Computed values

formula & space group & case & functional & remark & bulk modulus [GPa] & measured \\
\hline
perovskite KZnF3 & Pm-3m & - & MS2 & - & 82 & bulk modulus 80 GPa (adiabatic) \\
gadolinium orthoferrite (GdFeO3) & - & - & revPBE, under hydrostatic pressure & - & 155 & bulk modulus 182 GPa (GdFeO3-type perovskite, isothermal, from high-pressure compression) \\
perovskite NdScO3 & - & - & B3LYP & - & 165 & - \\
reedmergnerite (NaSi3BO8) & - & - & optB88-vdW, Reuss's bound, as under hydrostatic pressure & - & 71 & bulk modulus 69.8 GPa (triclinic feldspar, B ordered in T1o, single crystal, 300 K, high-pressure single-crystal X-ray diffraction) \\
tetragonal NaBH4 & P42/nmc & - & PBE+D3 & - & 23 & bulk modulus 22.2 GPa (tetragonal) \\
portlandite (Ca(OH)2) & - & - & B3LYP & - & 25 & bulk modulus 39.6 GPa (trigonal portlandite (brucite group), single crystal, Brillouin spectroscopy) \\
rock-salt CsF & - & - & vdW-DF3-opt2 & - & 27 & bulk modulus 23.89 GPa (NaCl structure, 298 K, from single-crystal elastic constants) \\
Rb2CuCl4 & Cmce & - & PBEsol & - & 16 & - \\
CsCl-type CsBr & - & - & rVV10 & - & 19 & bulk modulus 15.9 GPa (CsCl structure, 298 K, adiabatic) \\
CsCl-type TlBr & Pm-3m & - & LDA & - & 34 & bulk modulus 22.5 GPa (298 K, adiabatic) \\
KPb2Cl5 & P21/c & - & PBE0 & it relaxed far from the starting structure & 18 & - \\
AuGa2 & Fm-3m & - & PBE+D3 & - & 80 & - \\
L12 FeNi3 & Pm-3m & - & optB88-vdW & - & 199 & - \\
filled skutterudite PrFe4P12 & - & - & HSEsol & - & 183 & - \\
ferroelectric NaNO2 & - & - & r2SCAN0 & - & 31 & bulk modulus 21.9 GPa (single crystal, X-ray diffraction in a diamond anvil cell) \\
cubic CsPbCl3 & - & - & B3LYP & - & 21 & bulk modulus 20.5 GPa (cubic perovskite, 323 K, adiabatic, from single-crystal constants, pulse ultrasonic elastic constants) \\
CuSe3Br & Pmna & - & rVV10, Reuss's bound, as under hydrostatic pressure & - & 19 & - \\
rhombohedral Bi & R-3m & - & PBE & - & 29 & bulk modulus 31.3 GPa (cast) \\
GaP & - & - & optB86b-vdW & - & 80 & bulk modulus 88.7 GPa (zincblende) \\
NaClO3 & P213 & - & B3LYP & - & 25 & bulk modulus 25.89 GPa (cubic, 298 K, adiabatic, from single-crystal constants, resonance) \\
chalcopyrite CdGeAs2 & - & - & LAK & - & 55 & bulk modulus 70 GPa \\
B6O & R-3m & - & revTPSS & - & 231 & bulk modulus 228 GPa \\
InSb & - & on the r2SCAN+rVV10 structure & AFQMC, under hydrostatic pressure & in a supercell of 8 atoms, carried to the infinite crystal by the RPA & 55 & bulk modulus 46.2 GPa \\
hcp Cd & - & - & revPBE, Reuss's bound, as under hydrostatic pressure & - & 31 & bulk modulus 47.1 GPa \\
hexagonal CrH & P63/mmc & - & SCAN & - & 96 & bulk modulus 248 GPa (298 K, DAC XRD compression) \\
perovskite YTiO3 & - & - & PBE0 & - & 191 & bulk modulus 163 GPa (GdFeO3-type perovskite, isothermal, from high-pressure compression) \\
scheelite-type BaMoO4 & - & - & RPBE, under hydrostatic pressure & - & 46 & bulk modulus 56 GPa (scheelite, high-pressure synchrotron powder X-ray diffraction) \\
TbB4 & P4/mbm & - & r2SCAN & - & 186 & bulk modulus 176.1 GPa (powder, 295 K, diamond-cell XRD to 10 GPa) \\
Ca3Al2Si3O12 & Ia-3d & - & rev-vdW-DF2 & - & 161 & bulk modulus 168 GPa (grossular, powder, uncertainty 25 GPa, static compression XRD) \\
zinc-blende ZnSe & F-43m & - & PBEsol, Reuss's bound at 300 K, on the crystal relaxed again in that & - & 63 & bulk modulus 62.4 GPa (zincblende) \\
smithsonite (ZnCO3) & - & - & HSE06 & - & 128 & bulk modulus 124 GPa \\
Bi12SiO20 & I23 & - & r2SCAN+rVV10 & - & 70 & bulk modulus 63 GPa (powder, synchrotron X-ray diffraction under pressure) \\